Calculated properties

GeBiSbSe4 (space group #119) / SevenNet-0 (machine-learned potential) / mean atomic volume 28 A^3/atom
MgNi2B2O6 (space group #58) / PBE+U / E_f -2.3 eV per atom
gamma-HMnO2 (space group #14), +0.75% [100]/[010] shear strain / mBJ (remark: doubtful: the k-points may have missed a band edge, or a crossing of bands) / calculated band gap 2.2 eV
InGaNAs (space group R3m) / PBEsol / mean atomic volume 19 A^3/atom
CaPbF4 (space group #166) / PBEsol / hole conductivity effective mass (directional harmonic mean) 4.553 mₑ / G_H 28.52 GPa / modulus of elasticity (Hill average) 76.59 GPa / second-order elastic constant C11 111.2 GPa / second-order elastic constant C12 63.60 GPa
CdI2-type SnSe2 / LDA (remark: without LO-TO splitting) / highest phonon wavenumber at q = 0 (without LO–TO splitting) 245 1/cm
LiNbO3 (space group #62) / PBE (remark: doubtful: it includes the strain energy of another functional's geometry) / E_f -2.5 eV per atom; vs experiment: LiNbO3 (rhombohedral, R3c): formation enthalpy -1342 kJ/mol, or -2.782 eV/atom (powder, 298 K, oxide melt solution calorimetry with thermochemical cycle)
YScAlN3 (space group #38), at p = 12 GPa / r2SCAN / lattice parameter a 4.461 Å / length of lattice vector b 4.485 Å / unit-cell edge length c 13.54 Å / ρ 4.975 g/cm³ / avg. NN distance r_NN 2.113 Å / minimum first-shell distance around Al 1.912 Å
3C-SiC (space group #216), at p = 5 GPa / GW (G₀W₀@PBE) / calculated band gap 2.2 eV; vs experiment: SiC (β (cubic, diamond-type), F-43m) at ambient pressure: band gap 2.2 eV
NaLiTa2O6 (space group Cmmm) / PBEsol / mean atomic volume 12 A^3/atom
BiSbSe3 (space group #160) / PBEsol / lattice parameter a 4.056 Å / unit-cell edge length c 27.00 Å / ρ 7.350 g/cm³ / avg. NN distance r_NN 2.849 Å
Bi2Se3 (space group #62), at p = 3 GPa / LDA / longest Bi bond length in the first coordination shell 3.214 Å / ΔV/V -5.605 %